First-principles data

formula; symmetry; case; method; remark; result; measured
Ge5Sn3; Pmm2; -; DFT-PBEsol; -; "mass per unit volume 5.516 g/cc; average nearest-neighbor distance 2.557 angstrom; lattice parameter along the a axis 4.244 angstrom; lattice constant b 8.494 angstrom; c 6.007 angstrom; average distance from the Sn site to its 4 nearest neighbors 2.637 angstrom"; -
KLiO; F-43m; -; hybrid DFT (HSE06); -; calculated minimum vertical band gap 3.892 eV; -
Na3NbO9Ta2; P-3m1; -; SevenNet-l3i5 (machine-learned potential); -; elastic stiffness constant C44 138.2 GPa; -
HfSeTe; -; sheet, +4.8% biaxial strain in its plane; DFT-PBE; -; calculated band gap 0.49 eV; -
α-SiZr; -; biaxial ε∥ = +3%, (001) plane; DFT-PBEsol; -; "lattice parameter along the a axis 7.153 angstrom; lattice constant b 3.885 angstrom; c 5.199 angstrom; mass per unit volume 5.485 g/cc; average nearest-neighbor distance 2.615 angstrom; minimum distance from Si to its nearest neighbors 2.504 angstrom"; "SiZr (Pnma): a = 6.968, b = 3.778, c = 5.291 Å (diffraction, on the paper's own axes); unstrained SiZr (FeB type, Pnma): density 5.66 g/cm³"
AsGaInN; P3m1; ε_[0001] = +1%, uniaxial; DFT-PBEsol; -; atomic volume 18.9 Å3/atom; -
CoRuSi4; R-3m; under an applied pressure of 2.5 GPa; DFT-PBEsol; -; "lattice parameter along the a axis 3.723 angstrom; c 20.15 angstrom; mass per unit volume 5.610 g/cc; average nearest-neighbor distance 2.293 angstrom"; -
cubic perovskite O3PbTi; -; -; BLYP; -; "arithmetic mean of the Voigt and Reuss shear moduli 88.64 GPa; Young's modulus E in the Hill approximation 226.1 GPa; elastic stiffness constant C11 266.1 GPa; elastic stiffness constant C12 118.7 GPa; elastic stiffness constant C44 100.3 GPa"; "C11 234 GPa (cubic paraelectric, 783 K), C44 62 GPa (cubic paraelectric, 783 K); O3PbTi (P4mm): Young's modulus 81 GPa (298 K)"
SnGe2SiO8; C2/m; +1% uniaxial strain along [001], other dimensions held; DFT-PBEsol; -; me* 0.25 m0; -
InN2Sc; R-3m; biaxial ε∥ = -0.5%, (0001) plane; DFT-PBE; without LO-TO splitting; ω_max(Γ) 600 cm⁻¹; -
HfZr2TiO8; I-4; +1.5% biaxial strain in the (110) plane; DFT-PBE; -; "E_strained − E_unstrained 0.843 meV/atom; avg. in-plane stress (+ = tension) 0.704 GPa"; -
Ag2CoCu; P2/m; -; MACE-MPA-0 (machine-learned potential); -; atomic volume 15.0 Å3/atom; -
AsGaInSb; Pmm2; -; DFT-PBE; -; "lattice parameter along the a axis 4.360 angstrom; lattice constant b 4.396 angstrom; c 6.227 angstrom; mass per unit volume 5.304 g/cc; average nearest-neighbor distance 2.626 angstrom; minimum distance from Ga to its nearest neighbors 2.569 angstrom"; -
La2ScTl9; P-3m1; with the lattice vectors of La2ScIn9; DFT-PBE; -; average DOS within approximately ±0.4 eV of the Fermi level 0.481 states/eV per atom; -
half-Heusler CoSbTi; F-43m; -; DFT-PBEsol; -; low-frequency dielectric constant 30.5; -
BrNa; F-43m; -; GW (G0W0 from PBE); -; calculated band gap 7.08 eV; BrNa (NaCl structure, Fm-3m): band gap 7.5 eV (approximate value)
Sn3SeTe2; P-3m1; -1.2% biaxial strain in the (0001) plane; DFT-PBE; -; "E_strained − E_unstrained 1.917 meV/atom; avg. in-plane stress (+ = tension) -0.809 GPa"; -
MoN2Zr; P-6m2; -; DFT-PBE; doubtful; average DOS within approximately ±0.2 eV of the Fermi level 0.503 states/eV per atom; -
InGa2As3; I-4m2; +0.8% biaxial strain in the (001) plane; GFN1-xTB (tight binding); without LO-TO splitting; ω_max(Γ) 234 cm⁻¹; -
As2Ga4InSb3; R3m; -; PET-OMAD-S (machine-learned potential); -; enthalpy of formation -0.13 eV atom⁻¹; -
Cu2O; Pn-3m; biaxial ε∥ = -0.75%, (001) plane; DFT (r2SCAN); -; calculated minimum vertical band gap 0.809 eV; unstrained Cu2O (cubic, Pn-3m): band gap 2.17 eV (298 K)
Al2FeMn; P4/mmm; -; PET-OMat-S (machine-learned potential); -; enthalpy of formation -0.28 eV atom⁻¹; -
AlGaIn2N8Sc4; Cm; ε_[010] = +1.5%, uniaxial; DFT-PBEsol; -; "lattice parameter along the a axis 20.36 angstrom; lattice constant b 3.201 angstrom; c 5.454 angstrom; mass per unit volume 5.796 g/cc; average nearest-neighbor distance 2.163 angstrom; minimum distance from N to its nearest neighbors 2.077 angstrom"; -
AlBN2; P-6m2; at 4 GPa; DFT (r2SCAN); -; calculated minimum vertical band gap 2.661 eV; -
Ga2GeO7Si; Cm; -; DFT-PBE; doubtful: it relaxed to a cell whose proportions differ from the given one's by over 8%; atomic volume 11.5 Å3/atom; -
CNb2; Pbcn; -; DFT-PBE; -; average DOS within approximately ±0.4 eV of the Fermi level 0.499 states/eV per atom; -
SrTaO3; Pm-3m; on the lattice of BaTaO3; MACE-MPA-0 (machine-learned potential); -; "aggregate compressional wave velocity VP 5.383 km s⁻¹; transverse wave speed cT in a polycrystalline solid 2.804 km s⁻¹; elastic Debye temperature θD 386.3 K"; -
HfO4Zr; P-4m2; -; PET-MAD-S 1.6 (machine-learned potential); -; atomic volume 11.2 Å3/atom; -
tetragonal BiLaOS2; -; -; PBE+D3(BJ); -; lowest zone-centre optic mode frequency (negative when imaginary) 14.59 cm⁻¹; -
WSTe; -; sheet; PBEsol+SOC; doubtful; EA 4.54 eV; -
Nb4MoN5; R-3m; at 5 GPa; DFT-PBEsol; -; atomic volume 10.2 Å3/atom; -
HV2; C2/m; -; DFT-PBE; -; atomic volume 9.7 Å3/atom; -